When cubic zirconium monosilicide (space group Fm3̄m, No. 225) is calculated with SevenNet-l3i5 (machine-learned potential) (remark: without LO-TO splitting), the highest zone-center phonon frequency is 359 cm-1.

When SC16 GaAs (space group Pa-3) is calculated with PET-OMAD-S (machine-learned potential) (remark: without LO-TO splitting), the highest zone-center phonon frequency is 240 cm-1. When GaAs (F-43m) is measured, the highest zone-centre phonon is 267.5 cm⁻¹ (zone-centre TO phonon).

When gallium(III) phosphide (biaxially strained by -2% in the (110) plane) is calculated with GGA-PBEsol (remark: without LO-TO splitting), the highest zone-center phonon frequency is 374 cm-1. When unstrained GaP (zinc blende, F-43m) is measured, the highest zone-centre phonon is 367.3 cm⁻¹ (300 K, Raman scattering).

We ran MACE-MPA-0 (machine-learned potential) on tetragonal SrPbHf₂O₆ (space group P4/mmm, No. 123) (remark: without LO-TO splitting) and found that its highest zone-center phonon frequency is 769 cm-1.